Computed values

compound, space group, system, method, remark, result, observed
SrCd5Se6, C2/m, -, DFT (r2SCAN), -, maximum phonon frequency at Γ (simulation cell) 181.4 cm^-1, -
CoNiZn2, P4/mmm, -, PET-OMat-S (machine-learned potential), without LO-TO splitting, maximum zone-center phonon frequency (no LO-TO splitting) 274 cm^-1, -
Sc2NiSb, Amm2, -, DFT (r2SCAN), -, ρ 5.587 g cm⁻³; ⟨dNN⟩ 2.663 angstrom; cell parameter a 3.962 angstrom; b 3.888 angstrom; cell length c 10.43 angstrom; avg. NN distance at the Sb site (9 neighbors) 2.868 angstrom, -
D022 VNi3, -, -, hybrid DFT (HSE06), -, DOS near EF (about ±0.2 eV) 0.356 states/eV per atom; mean Fermi velocity ⟨vF⟩ 4.582 10⁵ m/s, -
RbRhS2, R-3m, on the lattice of KRhS2, r²SCANh, -, calculated band gap 2.02 eV, -
TiNb2N3, P6_3/mmc, -, HISS, -, calculated band gap 0.00 eV, -
Y2RuAl, P4/mmm, -, MACE-MPA-0 (machine-learned potential), -, bulk modulus B 84 GPa, -
PbAgBi, P6_3mc, -, WC, -, DOS near EF (about ±0.2 eV) 0.311 states/eV per atom, -
Ca2CoO3, Immm, -, BEEF-vdW, -, atomic volume 12.7 Å³/atom, Ca2CoO3 (Cm): volume = 19.71 Å³/atom (diffraction)
Nb2Pd, Fmmm, "under biaxial strain of +1% in the (100) plane, other dimensions fixed", HSE12s, "doubtful: differences from other cells or methods may come from unequal k-meshes, smearings or other settings; without LO-TO splitting", maximum zone-center phonon frequency (no LO-TO splitting) 227 cm^-1, -
BaNiSn3, I4mm, under biaxial strain of +2% in the (001) plane, hybrid DFT (HSE06), -, calculated band gap 0.00 eV, -
C2F6S, P2_1/m, -, r²SCAN+D3(BJ), -, shortest bond length from F to its first coordination sphere 1.349 angstrom; largest F–ligand distance in the first coordination shell 1.571 angstrom, -